## In8Se5S3 [P3m1]
HSE06@PBE results
computed smallest direct gap: 1.084 eV

## Ga₂AlN₃ [No. 156], at 3 GPa
HSE06@PBE results
computed smallest direct gap: 3.808 eV
experimental value: Ga2AlN3 (alloy, P63mc): band gap = 4.09 eV (film, photoluminescence peak)

## CsCl-type RbBr [Pm-3m], +0.75% uniaxial strain along [110]
DFT (PBEsol) results
computed smallest direct gap: 4.178 eV
experimental value: unstrained RbBr (rocksalt, Fm-3m): band gap = 7.4 eV

## NaHS (sodium hydrogen sulfide) [No. 11]
hybrid DFT (HSE06) results
computed smallest direct gap: 4.465 eV

## Sr2SnTiO6 [P4/mmm]
hybrid DFT (HSE06) results
computed smallest direct gap: 3.799 eV

## Cs2HgCl4 [P21], +0.8% biaxial strain in the (010) plane
HSE06@PBE results
computed smallest direct gap: 4.315 eV

## K₅AuO₂I₂ [No. 55]
PBE0 results
computed smallest direct gap: 4.213 eV

## tetragonal zirconium dioxide, at 7.5 GPa
HSE06@PBE results
computed smallest direct gap: 6.235 eV
experimental value: ZrO2 (tetragonal, P42/nmc): smallest direct gap = 5.87 eV (film, nanostructure, 5 nm layers in Al2O3 nanolaminate, Al2O3 absorption subtracted, optical transmission and reflection)

## HgSb4 [P21/c]
revPBE+D3(BJ) results
computed smallest direct gap: 0.688 eV

## ordered PbZr₀.₅Hf₀.₅O₃ [No. 8]
hybrid DFT (HSE06) results
computed smallest direct gap: 4.131 eV

## MgCd3O4 [P3m1]
DFT (r2SCAN) results
computed smallest direct gap: 0.519 eV

## Sn₃S₄Se₂ [No. 164], biaxially strained by -1.5% in the (0001) plane
PBE+D3(BJ) results
computed smallest direct gap: 1.122 eV

## ordered Cs₀.₅Rb₂.₅AuGe₄ [No. 25], biaxially strained by -0.8% in the (001) plane
PBE0@PBE results
remark: doubtful: the step to a band edge, which was taken from another method's bands, may not hold here
computed smallest direct gap: 2.100 eV

## LaScO3 [P3m1]
GW (G0W0 from PBEsol) results
computed smallest direct gap: 5.674 eV
experimental value: LaScO3 (Pnma): band gap = 6.0 eV (onset of optical conductivity)

## SnSe2 [Ibam], +0.5% uniaxial strain along [100]
HSE06@PBE results
remark: doubtful: the k-points may have missed a band edge, or a crossing of bands
computed smallest direct gap: 2.367 eV
experimental value: unstrained SnSe2 (P-3m1): smallest direct gap = 1.62 eV (optical measurement)

## wurtzite ZnS [P63mc]
DFT (PBEsol) results
computed smallest direct gap: 1.945 eV
experimental value: band gap = 3.91 eV (2H, 2 K, gap at Gamma)